Compound	Space group	Case	Theory	Calculated largest spacing between adjacent energy levels near the Fermi level [eV]	Calculated HOMO-LUMO gap [eV]	experiment
Ga2InP3	P-4m2, No. 115	-	vdW-DF2	1.214	1.214	-
CuPN2	I-42d, No. 122	arsenic atom occupying a nitrogen lattice site (As_N), 1/20 substitution	DD-r2SCANH	2.786	2.786	-
SrBaGeSe4	P21/m, No. 11	-	HSE06	2.510	2.510	-
rhombohedral Sb2Te3	R-3m	Lu substituting for Sb, 1 in 14	HSE06+D3(BJ)	0.733	0.733	undoped Sb2Te3 (R-3m): band gap 0.28 eV